Simulation summary

In the lab, ThRh3 (Pm-3m) shows a = 4.139 Å (Cu3Au type).
Task: estimate the HSEsol result for L12 ThRh3.
Answer: cell parameter a 4.051 angstrom

In experiments on Bi7O5F11 (C2), the band gap is 4.05 eV (UV-vis diffuse reflectance).
Task: estimate the vdW-DF-cx result for Bi7O5F11 (C2).
Answer: calculated energy band gap 4.0 eV

As measured, Bi2S3 (Pnma) has a band gap of 1.3 eV (orthorhombic).
Q: What does r2SCAN with spin-orbit coupling, by independent particles and with the shift to HSE06's gap, where absorption reaches 1 per μm give for bismuthinite (Bi2S3) (Pnma) (structure relaxed with r2SCAN+rVV10)?
A: The calculated optical band gap energy is 1.56 eV.

Q: What does B3LYP give for LiGdF4 (I41/a)?
A: The calculated E_g^dir is 9.62 eV.

Measurements on Mg2Si (Fm-3m) find a zone-centre TO phonon of 271 cm⁻¹ (300 K, dispersive Fourier reflection spectroscopy).
Task: estimate the r²SCAN result for antifluorite Mg2Si.
Answer: transverse optical phonon frequency at the Γ point 284 cm-1

Task: estimate the r²SCAN result for the barium tin sulfide BaSnS2 (P21/c).
Answer: ΔE_f -1.5 eV/atom

Q: What does PBE+D3 give for jeppeite (K2Ti6O13)?
A: The ΔE_f is -3.0 eV/atom.

In experiments on SnS2 (P-3m1), the band gap is 2.17 eV.
Q: What does evGW0 give for 2H-SnS2 (P-3m1) (structure relaxed with r2SCAN+rVV10)?
A: The calculated energy band gap is 2.7 eV.

In experiments on Ti3AlC2 (P63/mmc), a = 3.079, c = 18.589 Å (polycrystal, Rietveld refinement).
Q: What does SCAN give for Ti3AlC2 (P63/mmc)?
A: The cell parameter a is 3.064 angstrom and the c-axis length is 18.590 angstrom.

When TiC (Fm-3m) is measured, the volume is 10.13 Å³/atom (diffraction).
Task: estimate the HSE result for B1 TiC.
Answer: atomic volume 10 A^3/atom

Q: What does HSE06+D3 give for Ta3N5 (Cmcm)?
A: The highest Γ-point phonon frequency including LO-TO splitting is 1005 cm-1.

Measurements on PtSb2 (Pa-3) find a volume of 22.28 Å³/atom (diffraction).
Q: What does r2SCAN-L give for pyrite-type PtSb2?
A: The atomic volume is 23 A^3/atom.